With rMS-RPBEl, we obtain for monoclinic Zr₂AlSi₂ (No. 15) (remark: doubtful: it includes the strain energy of another functional's geometry) a ΔEf of -0.74 eV atom⁻¹.

With DFT (r2SCAN), we obtain for Cu substituting for Ni (next to 3 Fe and 9 Ni) in FeCo3Ni8 (P-31m) (1 in 24) a substitution energy of 0.27 eV.

Calculations on V_Si (q = 0) (site 5 of 13) in monoclinic ordered Sn₀.₁₈₇₅Si₀.₈₁₂₅ (No. 8) (Si-rich case, periodic cell with 32 atoms) with r2SCAN+rVV10 (remark: doubtful: it includes the strain energy of another functional's geometry) yield a ΔEf of 1.93 eV.

Calculations on triclinic ordered PbS₀.₆₂₅Se₀.₃₇₅ (No. 2) with DFT (r2SCAN) yield a unit-cell parameter a of 4.277 Å, a b lattice parameter of 9.568 Å and a lattice constant c of 11.32 Å.

With HSEsol, we obtain for a sheet of monoclinic VSnPtSe₆ (No. 8) (1L) a highest spin magnetic moment among all atomic sites of 1.326 μB.

Calculations on Zr substituting for Hf in HfTiGe (P31m) (1 in 9) with r2SCAN+SOC yield a density of states within about 0.4 eV of the Fermi energy of 0.583 states/eV per atom.

With HISS, we obtain for the (100) surface plane of orthorhombic SrAg₄Ge₂ (No. 65) (slab thickness = 6.6 Å) a theoretical energy gap of 0.00 eV.

With DFT (r2SCAN), we obtain for trigonal Ir₂BiO₆ (No. 162) (remark: not the ground state) a net spin moment of 0.26 μB/atom.

Calculations on trigonal Ti₅Ru₇ (No. 164) with MS0 (remark: doubtful: it includes the strain energy of another functional's geometry) yield a ΔEf of -0.33 eV atom⁻¹.

With DFT-PBEsol, we obtain for trigonal Co₂Ga₂Sn (No. 164) a density of states within about 0.4 eV of the Fermi energy of 0.738 states/eV per atom.

Calculations on the (100) surface plane of orthorhombic LaPdGa₂Si (No. 44) (slab thickness = 8.4 Å) with DFT (r2SCAN) yield a surface formation energy of 1.19 J/m^2.

With HISS+SOC, we obtain for the (11-20) surface plane of trigonal MgCd₂S₂Te (No. 156) (slab thickness = 8.5 Å) an EA of 3.53 eV.

Calculations on the (0001) surface plane of rhombohedral PdAu₂Zn₂ (No. 166) (slab thickness = 9.5 Å) with r2SCAN+SOC (remark: doubtful: it includes the strain energy of another functional's geometry) yield a surface formation energy of 1.03 J/m^2.

Calculations on V_S (q = 0) (site 2 of 3) in monoclinic In₂Ga₂S₅Se (No. 5) (vs. pure elements, 30 atoms/cell) with DFT (LDA) (remark: doubtful: it includes the strain energy of another functional's geometry) yield a ΔEf of 2.91 eV.

Calculations on Ga_Ti in tetragonal Rb₂Cu₂TiS₄ (No. 132) (1/4 substitution) with DFT (r2SCAN) yield a theoretical largest energy gap near the Fermi level of 1.898 eV and a theoretical electronic gap between occupied and empty levels of 0.000 eV. In the lab, undoped Rb2Cu2TiS4 (P42/mcm) shows a band gap of 2.19 eV (optical absorption).

Calculations on Li_Sn in hexagonal Ti₂Sn (No. 194) (1/12 substitution) with DFT (r2SCAN) (remark: doubtful) yield a substitution energy of 2.20 eV.

Calculations on orthorhombic NiAg₇ (No. 69) with mBEEF yield a density of states within about 0.4 eV of the Fermi energy of 0.416 states/eV per atom.

Calculations on Bi_Si (3-fold site) in trigonal Ba₂Si (dibarium silicide) (No. 157) (1/9 substitution) with MACE-MPA-0 (machine-learned potential) yield a substitution energy of -1.60 eV.

With hybrid DFT (HSE06), we obtain for V_Pt (q = 0) (site 2 of 3) in tetragonal Ca₂Pt₄CuGe₃ (No. 115) (supercell of 30 atoms) a density of states within about 0.4 eV of the Fermi energy of 0.352 states/eV per atom.

With r2SCAN+D4, we obtain for the (010) surface plane of monoclinic ordered Cd₀.₂Zn₀.₈Te (No. 8) (slab thickness = 6.5 Å) a theoretical minimum direct energy gap of 2.189 eV.

Calculations on La substituting for Y in Y2FePt3Si4 (C222) (1 in 6) with r2SCAN+SOC yield a density of states within about 0.4 eV of the Fermi energy of 0.391 states/eV per atom.

Calculations on a neutral In-on-Sn antisite in Sr2InSn (Fm-3m) (32-atom cell) with r2SCAN+SOC yield a density of states within about 0.4 eV of the Fermi energy of 0.535 states/eV per atom.

With MACE-MPA-0 (machine-learned potential), we obtain for Cᵢ (q = 0) in epsilon carbide (Fe₃C) (C-rich case, periodic cell with 24 atoms) (remark: doubtful: the cell's symmetry or starting geometry may have kept it from a lower structure) a ΔEf of 1.63 eV.

With r2SCAN+SOC, we obtain for Hf_Ca (7-fold site) in trigonal CaGe₂ (calcium digermanide) (No. 164) (1/12 substitution) a density of states within about 0.4 eV of the Fermi energy of 0.274 states/eV per atom.

With hybrid DFT (HSE06), we obtain for Sb substituting for S in MgHgZn2S4 (I-42m) (1 in 16) a theoretical largest energy gap near the Fermi level of 1.236 eV and a theoretical electronic gap between occupied and empty levels of 0.000 eV.

Calculations on K_La (12-fold site) in monoclinic La₂Sn₅ (No. 10) (1/8 substitution) with DFT-PBEsol (remark: doubtful) yield a substitution energy of 2.43 eV.

With DFT-PBEsol, we obtain for the (010) surface of La3Mn2N5 (Immm) (7.5 Å film) (remark: not the ground state) a theoretical energy gap of 0.00 eV.

Calculations on V_Ge (q = 0) (site 9 of 12) in rhombohedral SnGe₁₂Si (No. 160) (supercell of 42 atoms) with DFT-PBEsol (remark: doubtful: it relaxed to a cell whose proportions differ from the given one's by over 8%) yield a theoretical electronic gap between occupied and empty levels of 0.000 eV.

Calculations on tetragonal ordered SrS₀.₂Se₀.₈ (No. 139) with rMS-RPBEl yield an orientationally averaged effective hole mass (harmonic average) of 0.502 mₑ.

Calculations on the (010) surface plane of monoclinic In₃BiSe (No. 11) (slab thickness = 8.9 Å) with HISS+SOC yield an ionization energy of 4.51 eV.

Calculations on the (010) surface plane of orthorhombic La₂AlSi (No. 38) (slab thickness = 11.2 Å) with DFT (r2SCAN) yield a density of states within about 0.2 eV of the Fermi energy of 0.984 states/eV per atom.

With hybrid DFT (HSE06), we obtain for the (110) surface plane of orthorhombic CaInClBr₂ (No. 63) (slab thickness = 12.2 Å) a theoretical energy gap of 3.78 eV.